DFT results

vdW-DF-cx gives TaHfSi2P2 in P4mm (on the lattice of TaNbSi2P2) a calculated band gap of 0.00 eV.

r2SCAN meta-GGA gives WC-type molybdenum phosphide (-2% isotropic strain within the (11-20) plane) a volume per atom of 14.1 Å³/atom. Experiment gives unstrained MoP (P-6m2) a volume of 14.35 Å³/atom (diffraction).